{"compound": "C₂₂H₁₄N₂", "space_group": "P2₁/c", "system": "at 4.5 gigapascals", "method": "rVV10", "volume [Å³ per atom]": 7.8, "experiment": "C22H14N2 (P21/c) at ambient pressure: volume 9.59 Å³/atom (293 K, diffraction)"}
{"compound": "Ca3 Sr3 Zn2", "space_group": "Pmm2", "method": "DFT (r2SCAN)", "density [g/cm³]": 2.838, "mean distance to the nearest neighbour [Å]": 3.409, "lattice constant a [Å]": 5.459, "lattice constant b [Å]": 10.96, "lattice constant c [Å]": 10.05}
{"compound": "Ca1 La2 Nb2 O9", "space_group": "I4/mmm", "method": "rMS-RPBEl", "calculated smallest direct gap [eV]": 2.096}
{"compound": "Al2 In3 P2 Sb3", "space_group": "R3m", "system": "[11̄00] axis strained uniaxially by +2.4%", "method": "DFT (r2SCAN)", "lattice constant a [Å]": 4.417, "lattice constant c [Å]": 52.94, "density [g/cm³]": 4.674, "mean distance to the nearest neighbour [Å]": 2.591, "shortest distance from Al to its first shell of neighbours [Å]": 2.361, "longest distance from Al to its first shell of neighbours [Å]": 2.693}
{"compound": "Co5 Ni1 Pt4", "space_group": "Pmmm", "method": "r²SCAN+rVV10", "calculated band gap [eV]": 0.00}
{"compound": "In1 Sr1", "space_group": "Cmcm", "method": "DFT (r2SCAN)", "density of states within about 0.2 eV of the Fermi level [states/eV per atom]": 0.477, "mean Fermi velocity [10⁵ m/s]": 5.378, "shear modulus (Hill average) [GPa]": 19.01, "Young's modulus (Hill average) [GPa]": 46.80, "energy relative to the R-3m structure [meV/atom]": -119.1, "Poisson's ratio (Hill average)": 0.231}
{"compound": "LaCdPS", "space_group": "R-3m", "system": "+5.4% shear strain between [0001] and [1-100]", "method": "DFT (r2SCAN)", "calculated smallest direct gap [eV]": 1.068}
{"compound": "Mo2 Se4 Te2 W1", "space_group": "P6̄m2", "method": "DFT (r2SCAN)", "remark": "doubtful: it includes the strain energy of another functional's geometry", "energy of formation [eV per atom]": -0.51}